First-principles data

GaS [R-3m]; HSE06@PBE; computed band gap: 2.3 eV [experiment: GaS (3-layer polytype, R-3m): band gap 2.55 eV (film, room-temperature photoluminescence)]
ZrGeO<sub>4</sub> [C2/m], (100)-oriented surface, 11.2 Å thick film; HSE06@PBE; computed band gap: 5.3 eV
HfO<sub>2</sub> [P4<sub>2</sub>/nmc]; GGA-PBEsol; computed band gap: 4.6 eV [experiment: HfO2 (monoclinic, P21/c): band gap 5.7 eV]
SnSiO4 [I41/amd]; HSE; computed band gap: 3.7 eV
C14 Laves phase Be<sub>2</sub>Cr, (10-10)-oriented surface, 3.6 Å thick film; DFT-LDA (remark: doubtful); computed band gap: 0.0 eV
monoclinic Li<sub>2</sub>ZrO<sub>3</sub>; GW (G0W0@PBE); computed band gap: 5.8 eV [experiment: smallest direct gap 5.5 eV (powder, UV-vis diffuse reflectance)]
CuTe<sub>2</sub>Cl [P2<sub>1</sub>/c], atomically thin sheet, 2-layer slab; HSE; computed band gap: 1.4 eV [experiment: bulk CuTe2Cl (P21/c): optical gap 1.2 eV (single crystal, 298 K, spectral reflectance)]
AuAgZn<sub>2</sub> [Fm-3m], (110)-oriented surface, 6.6 Å thick film; GGA-PBEsol; computed band gap: 0.0 eV
In<sub>3</sub>Ga<sub>3</sub>AsP<sub>2</sub>Sb<sub>3</sub> [Pm]; mBJ; computed band gap: 0.4 eV
RuSi<sub>2</sub> [Fm-3m]; r²SCAN; computed band gap: 0.0 eV
ThSiO4 [I41/amd]; r²SCAN; computed band gap: 5.6 eV
hexagonal-diamond Ge, (11-20)-oriented surface, 8.1-Å-thick slab passivated with hydrogen; SCAN; computed band gap: 1.5 eV